ZrSe2 (space group #164) | HSEsol (remark: doubtful: the step to a band edge, which was taken from another method's bands, may not hold here) | calculated minimum direct energy gap 1.633 eV; vs experimental value: smallest direct gap = 1.61 eV
Mo2SeTe3 (space group P3m1), -2% uniaxial strain along [0001] | LDA | calculated minimum direct energy gap 0.932 eV
ScGe2SbTe5 (space group #156), -0.5% biaxial strain in the (0001) plane | LDA | calculated minimum direct energy gap 0.433 eV
ZnSnO2 (space group #129) | LDA (remark: doubtful: the gap is so narrow that the bands may be crossed or inverted) | calculated minimum direct energy gap 1.127 eV
ordered Mg0.5Cd0.5S0.5Se0.5 (space group #25) | HSE06 | calculated minimum direct energy gap 2.707 eV
ZrSi2N4 (space group #122) | GFN1-xTB (tight binding) | calculated minimum direct energy gap 1.456 eV
ramsdellite MnO2 (space group Pnma) | PBE | calculated minimum direct energy gap 0.967 eV; vs experimental value: MnO2 (β, P42/mnm): band gap = 0.26 eV
ordered Ge1.5Si1.5N4 (space group #6), +3% shear strain between [100] and [010] | PBEsol | calculated minimum direct energy gap 3.316 eV
zinc-blende AlAs (space group #216) | GW (G0W0 from LDA) | calculated minimum direct energy gap 2.549 eV; vs experimental value: smallest direct gap = 3.02 eV (298 K, at zone centre)
ordered Ge0.25Si0.75 (space group #63), +3% uniaxial strain along [001] | GW (G0W0 from PBEsol) | calculated minimum direct energy gap 0.716 eV
HfZrTi2O8 (space group Imm2), +1.6% biaxial strain in the (001) plane | PBEsol | calculated minimum direct energy gap 2.576 eV
ordered InTe0.5Se0.375S0.125, nanosheet, +3% biaxial strain in its plane | PBE0@PBE | calculated minimum direct energy gap 2.370 eV
tetragonal GeO2, at 4.5 GPa | mBJ | calculated minimum direct energy gap 3.289 eV; vs experimental value: GeO2 (rutile, P42/mnm) at ambient pressure: band gap = 4.68 eV
Mg2Si (space group Fm-3m) | HSEsol | calculated minimum direct energy gap 2.549 eV; vs experimental value: smallest direct gap = 2.17 eV (roughly, at 77 K, by reflectivity)
GaAlO3 (space group #161), -2% uniaxial strain along [0001] | PBEsol | calculated minimum direct energy gap 3.804 eV; vs experimental value: GaAlO3 (alloy, R-3c): band gap = 6.45 eV (film, XPS energy-loss onset)
HfO2 (space group #137) | TASK | calculated minimum direct energy gap 6.072 eV; vs experimental value: HfO2 (phase not stated): smallest direct gap = 5.9 eV